First-principles data

trigonal Y2InN3 (P-3m1, No. 164) was studied in HSE06, where its calculated E_gap equals 2.35 eV. Within CHGNet 0.3.0+D3(BJ) (machine-learned potential), PbFCl-type SrFBr (-1% uniaxial strain along [110]) is found to have a ΔE vs. the undeformed cell of 0.255 meV per atom and a σ_uniaxial (tensile > 0) of -0.385 GPa. rhombohedral Cd3Ni3B4O12 (R3, No. 146) was studied in r2SCAN, where its magnetization M equals 0.09 μB/atom. SnSiC2 (P-4m2) (+0.8% uniaxial strain along [100]) was studied in PET-MAD-S 1.6 (machine-learned potential), where its atomic volume equals 13.1 Å^3/atom. Within LDA, tetragonal TlCuZrN2 (P-4m2, No. 115) is found to have an atomic volume of 17.0 Å^3/atom. In the lab, CeAuSn (P63mc) shows a = 4.727, c = 7.716 Å (diffraction). hexagonal CeAuSn (P63mc, No. 186) was studied in PBEsol, where its unit cell dimension a equals 4.734 Å, its lattice parameter c equals 7.403 Å, its density ρ equals 10.54 g/cm³, its nearest-neighbor distance averaged over all atoms equals 2.892 Å, its minimum first-shell distance around Ce equals 3.058 Å and its longest Ce–neighbour distance in the first coordination sphere equals 3.701 Å. Within MACE-MPA-0 (machine-learned potential), rhombohedral MoSn3S8 (R-3m, No. 166) (-3.6% biaxial strain in the (11-20) plane) is found to have a ΔE vs. the undeformed cell of 16.27 meV per atom and a direction-averaged in-plane stress σ_ip (positive for tension) of -3.347 GPa. Hf2Au (I4/mmm) (-0.75% uniaxial strain along [100]) was studied in PET-OMat-S (machine-learned potential), where its ΔE vs. the undeformed cell equals 0.454 meV per atom and its σ_uniaxial (tensile > 0) equals -0.962 GPa. monoclinic LuGaO3 (C2/m, No. 12) was studied in r2SCAN, where its harmonic average of the effective mass of holes over crystal directions equals 1.288 m₀. monoclinic PbSi5C5Sn (Cm, No. 8) was studied in r2SCAN (remark: doubtful: it includes the strain energy of another functional's geometry), where its enthalpy of formation equals 0.50 eV per atom. Within LDA, FeCo (Pm-3m) (on the lattice of TiCo) (remark: doubtful) is found to have a near-Fermi-level density of states (DOS, window half-width ≈ 0.2 eV) of 0.774 states/eV per atom, a mean Fermi velocity ⟨v_F⟩ of 3.184 10⁵ m/s and a spin polarization near the Fermi level of -59.87 %. orthorhombic HfZrTiN3 (Imm2, No. 44) (-1.6% biaxial strain in the (001) plane) was studied in PBE, where its near-Fermi-level density of states (DOS, window half-width ≈ 0.2 eV) equals 0.386 states/eV per atom, its ΔE vs. the undeformed cell equals 9.582 meV per atom and its direction-averaged in-plane stress σ_ip (positive for tension) equals -8.587 GPa. Within r2SCAN, trigonal Pt4S2SeTe5 (P3m1, No. 156) (remark: doubtful: it includes the strain energy of another functional's geometry) is found to have an enthalpy of formation of -0.05 eV per atom. trigonal Hg6SSe2Te3 (P3m1, No. 156) (+5.4% shear strain between [0001] and [1-100]) was studied in PBEsol, where its ΔE vs. the undeformed cell equals 3.495 meV per atom and its shear stress equals 0.663 GPa. rhombohedral SnGeSc2Te5 (R3m, No. 160) was studied in rev-vdW-DF2, where its atomic volume equals 30.0 Å^3/atom. orthorhombic Ga3AlP4 (Amm2, No. 38) (+2% biaxial strain in the (001) plane, other dimensions held) was studied in PET-OMAD-S (machine-learned potential), where its ΔE vs. the undeformed cell equals 8.686 meV per atom and its direction-averaged in-plane stress σ_ip (positive for tension) equals 3.299 GPa. Within PET-MAD-S 1.6 (machine-learned potential), tetragonal ZrTaCN (P4/mmm, No. 123) is found to have an atomic volume of 11.7 Å^3/atom. trigonal MgCo7O8 (P3m1, No. 156) was studied in PBE (remark: not the ground state), where its atomic volume equals 11.8 Å^3/atom. Within PBE, TiVSi4 (F222) (+1% biaxial strain in the (100) plane) is found to have an atomic volume of 13.7 Å^3/atom. Experimentally, NiTi2 (Fd-3m) has a volume of 15.11 Å³/atom (diffraction). Within PBEsol, cubic NiTi2 (Fm-3m, No. 225) is found to have an atomic volume of 16.0 Å^3/atom. rhombohedral Ge3Si (R3m, No. 160) (+2.4% biaxial strain in the (11-20) plane, other dimensions held) was studied in Tersoff (force field), where its ΔE vs. the undeformed cell equals 15.10 meV per atom and its direction-averaged in-plane stress σ_ip (positive for tension) equals 4.351 GPa. orthorhombic RuVO4 (Cmmm, No. 65) (+3% biaxial strain in the (001) plane) was studied in vdW-DF-cx, where its calculated E_gap equals 0.00 eV. Within PET-OMat-S (machine-learned potential), orthorhombic PtNiGeSi (Pmc21, No. 26) is found to have an enthalpy of formation of -0.44 eV per atom. Within GFN1-xTB (tight binding), trigonal TaTi3Se8 (P-3m1, No. 164) (+3.6% biaxial strain in the (0001) plane, other dimensions held) (remark: doubtful: it relaxed to a cell whose proportions differ from the given one's by over 8%) is found to have a near-Fermi-level density of states (DOS, window half-width ≈ 0.4 eV) of 0.983 states/eV per atom, a ΔE vs. the undeformed cell of 19.13 meV per atom and a direction-averaged in-plane stress σ_ip (positive for tension) of 3.894 GPa. cubic AgCuPtSn (F-43m, No. 216) was studied in PBEsol, where its enthalpy of formation equals -0.14 eV per atom. cubic Sr2TaSnO6 (Fm-3m, No. 225) was studied in PBE, where its enthalpy of formation equals -2.49 eV per atom. CuAu-ordered AlInAs2 (P-4m2, No. 115) (+1.2% biaxial strain in the (001) plane) was studied in PBEsol, where its atomic volume equals 25.7 Å^3/atom. Within EAM (force field), monoclinic Fe3CoNi2 (C2/m, No. 12) (+2% biaxial strain in the (001) plane) is found to have an atomic volume of 11.3 Å^3/atom. HfZrO4 (P-4m2) (+0.8% biaxial strain in the (110) plane) was studied in PBE, where its ΔE vs. the undeformed cell equals 1.501 meV per atom and its direction-averaged in-plane stress σ_ip (positive for tension) equals 2.819 GPa. Within LDA, monoclinic Na2CO3 (+3% biaxial strain in the (001) plane) is found to have a calculated E_gap of 3.78 eV. Within TPSS, orthorhombic GaAlPSb (Pmm2, No. 25) (remark: doubtful: it includes the strain energy of another functional's geometry) is found to have an enthalpy of formation of -0.25 eV per atom. Within PBE+D3(BJ), monoclinic CuGaCl4 (P2/m, No. 10) (remark: doubtful) is found to have a harmonic average of the effective mass of holes over crystal directions of 5.091 m₀.